CsTe<sub>4</sub> (P2<sub>1</sub>/c) by HSE06 -> calculated direct band gap 1.09 eV, ρ 5.03 g/cm3, energy above the lowest-energy combination of other phases -8 meV/atom
Hf<sub>3</sub>PtN (Pnma), (021)-oriented surface by r2SCAN -> work function Φ 4.01 eV
ordered Mg<sub>0.75</sub>Zn<sub>0.25</sub>S (Pmn2<sub>1</sub>), temperature: 900, bands: hse06, carriers: electrons, doping: 19 by perturbation theory (r2SCAN) -> high-frequency dielectric constant used as input to AMSET 4.1
B3 beryllium sulfide by r2SCAN -> lattice contribution to the thermal conductivity at 300 K, maximized over direction (Boltzmann equation, r2SCAN functional) 149.82 W/m·K
beta-Li3PO4 (Pmn21) by HSE06 -> calculated direct band gap 8.10 eV, ρ 2.50 g/cm3, energy above the lowest-energy combination of other phases -145 meV/atom [lab value: density = 2.478 g/cm³ (lithiophosphate); Li3PO4 (Pnma): optical gap = 8.16 eV (single crystal, 293 K, optical absorption edge at K = 100 cm-1)]
ZrCoP (Pnma) by r2SCAN+rVV10 -> magnetic moment per atom 0.00 Bohr magnetons per atom
Ag<sub>2</sub>CdSiTeS<sub>3</sub> (Cm) by PBEsol, with HSE06's band energies -> mobility of holes along the most favourable axis, computed using full matrix elements 39 cm²/(V s), magnitude of the Seebeck coefficient at a hole concentration of 10¹⁸ cm⁻³ in that model 550 μV K⁻¹, HSE06 valence-band density-of-states mass 1.82 mₑ, electron weighted mobility μ<sub>w</sub> (mobility × DOS mass^(3/2)) 35 cm²/(V s), p-type weighted mobility μ<sub>p</sub>(m<sub>d</sub>*/m<sub>0</sub>)^(3/2) 52 cm²/(V s), ambipolar charge-carrier mobility (μ<sub>amb</sub>) 39.9 cm²/(V s)
Sc<sub>3</sub>VO<sub>6</sub> (Ia-3), gap: HSE06, wavelength: 193, period: 100, width: 30, height: 150 by Meep, on r2SCAN+U with the gap of HSE06 -> 193 nm extinction ratio as a wire-grid polarizer 7.4 dB, wire-grid polarizer transmittance at 193 nm 53 %
MgCr2S4 (C2/m) by r2SCAN -> atomic volume 17.8 A^3/atom
silica (I-42d) by DD-r2SCANH -> calculated energy band gap 10.80 eV [lab value: SiO2 (hexagonal, P3121): band gap = 8.9 eV (direct)]
Li<sub>5</sub>NbO<sub>5</sub> (C2/m) by HSE06 -> formation energy per atom -2.35 eV per atom
spinel cadmium indium sulfide, temperature: 300, mass of: Cd, mass: 200.6 by Boltzmann equation in r2SCAN+rVV10, with Cd's mass set to 200.6 -> κ<sub>l</sub>,avg (300 K, BTE, r2SCAN, mass of one element modified) 5.07 W/m·K, maximum directional κ<sub>L</sub> at 300 K from the r2SCAN phonon Boltzmann transport equation with one element's mass modified 5.07 W/m·K, κ<sub>lat</sub> along the lowest-conductivity axis (T = 300 K, BTE, r²SCAN, mass of one atomic species changed) 5.07 W/m·K, κ<sub>L</sub>,max/κ<sub>L</sub>,min at 300 K (r²SCAN, BTE, mass of one element modified) 1.00, mean phonon thermal conductivity of the isotopically pure crystal at 300 K from the Boltzmann transport equation in r2SCAN, with the mass of one element altered 5.11 W/m·K, mean phonon Γ/ω at 300 K (r2SCAN BTE, atomic mass of one species altered) 2.15 %
FeCo<sub>8</sub> (I4/mmm), (301)-oriented surface by r2SCAN -> work function Φ 5.07 eV
ordered BeTe<sub>0.5</sub>Se<sub>0.5</sub> (I-42d) by r2SCAN+rVV10 -> ρ 4.75 g/cm3, energy above the lowest-energy combination of other phases 27 meV/atom, cohesive energy of the solid 3.92 eV per atom
Fe<sub>15</sub>O<sub>16</sub> (P1) by r2SCAN+U (remark: without LO-TO splitting) -> ω<sub>max</sub>(Γ) 610 cm⁻¹
CuAlTeSe (Cc) by r2SCAN+rVV10 -> shear modulus 29 GPa, Young's modulus 76 GPa